We ran DFT (PBEsol) on cubic Ba2AuCu (#225) (with the lattice vectors of Ca2AuCu) (remark: without LO-TO splitting) and found that its highest optical phonon frequency at Γ is 144 cm^-1.
We ran hybrid DFT (HSE06) on tetragonal Ti2NiH2 (#139) (remark: doubtful: it relaxed to a cell whose proportions differ from the given one's by over 8%; without LO-TO splitting) and found that its highest optical phonon frequency at Γ is 1376 cm^-1.
We ran vdW-DF3-opt1 on orthorhombic H5NI2 (#44) (remark: without LO-TO splitting) and found that its highest optical phonon frequency at Γ is 3125 cm^-1.
We ran hybrid DFT (HSE06) on orthorhombic potassium aluminate (#33) (with the lattice vectors of AgAlO2) (remark: without LO-TO splitting) and found that its highest optical phonon frequency at Γ is 1099 cm^-1.
We ran DFT (PBEsol) on Ni3CuAl2 (P3m1) (remark: without LO-TO splitting) and found that its highest optical phonon frequency at Γ is 375 cm^-1.
When rhombohedral Pb2SnI6 (#166) is calculated with vdW-DF3-opt1 (remark: without LO-TO splitting), the highest optical phonon frequency at Γ is 143 cm^-1.
When cubic ZrAuAl (#216) is calculated with PET-OMAD-S (machine-learned potential) (remark: without LO-TO splitting), the highest optical phonon frequency at Γ is 262 cm^-1.
We ran DFT (PBEsol) on trigonal Ca2SnTe3 (#164) (remark: without LO-TO splitting) and found that its highest optical phonon frequency at Γ is 215 cm^-1.
We ran DFT (r2SCAN) on monoclinic CdSnSiO5 (#15) (-0.8% [001] uniaxial strain) (remark: without LO-TO splitting) and found that its highest optical phonon frequency at Γ is 959 cm^-1.
We ran MACE-MPA-0 (machine-learned potential) on Ti4O (Pm-3m) (remark: without LO-TO splitting) and found that its highest optical phonon frequency at Γ is 381 cm^-1.
When orthorhombic SrYAgTe3 (#63) is calculated with DFT (r2SCAN) (remark: without LO-TO splitting), the highest optical phonon frequency at Γ is 168 cm^-1.
We ran DFT (r2SCAN) on monoclinic PtAg2Cu3 (#10) (remark: without LO-TO splitting) and found that its highest optical phonon frequency at Γ is 226 cm^-1.
When cubic Sr3ZnN (#221) is calculated with DFT (PBEsol) (remark: without LO-TO splitting), the highest optical phonon frequency at Γ is 204 cm^-1.
When hexagonal Li2AuAs (#194) is calculated with hybrid DFT (HSE06) (remark: without LO-TO splitting), the highest optical phonon frequency at Γ is 420 cm^-1.
When monoclinic barium digermanate (#15) is calculated with SevenNet-0 (machine-learned potential) (remark: without LO-TO splitting), the highest optical phonon frequency at Γ is 760 cm^-1.
When NbAs (I41md) is measured, the highest zone-centre phonon is 268 cm⁻¹ (at room temperature, by Raman spectroscopy, on a single crystal). We ran DFT (PBEsol) on tetragonal niobium arsenide (#109) (biaxial ε∥ = +1%, (110) plane) (remark: without LO-TO splitting) and found that its highest optical phonon frequency at Γ is 272 cm^-1.